r2SCAN+rVV10 gives NaAlTe2 [I-42d, #122] a volume of 33.0 Å³ per atom.

r2SCANh predicts that Ac2TiO2N2 [Imm2] has a volume of 15.1 Å³ per atom.

r2SCAN predicts that Gd2AuGe6 [C2/m] has a volume of 20.6 Å³ per atom.

r2SCAN gives TaNbOs [Amm2] a volume of 16.8 Å³ per atom.

r2SCAN predicts that NaSrOsTcO6 [P2_1, #4] has a volume of 11.8 Å³ per atom.

r2SCAN predicts that RbGaH2 [Pnma, #62] has a volume of 19.8 Å³ per atom. Experimentally, it has a volume of 19.94 Å³/atom (298 K, diffraction).

HSE06 predicts that CaGaSiN3 [Cc, #9] has a volume of 12.0 Å³ per atom.

rev-vdW-DF2 gives KErTe2 [R-3m, #166] a volume of 34.5 Å³ per atom. Measurements on it find a volume of 34.06 Å³/atom (diffraction).

r2SCAN gives YNi5Ge2Si [Cmcm, #63] a volume of 14.0 Å³ per atom.

PBEsol predicts that HfNiSi [Pnma, #62] has a volume of 14.2 Å³ per atom.

r2SCAN predicts that Mg4Pd7As6 [Im-3m, #229] has a volume of 16.8 Å³ per atom.

r2SCAN gives Ca2YN2 [P-3m1, #164] a volume of 20.4 Å³ per atom.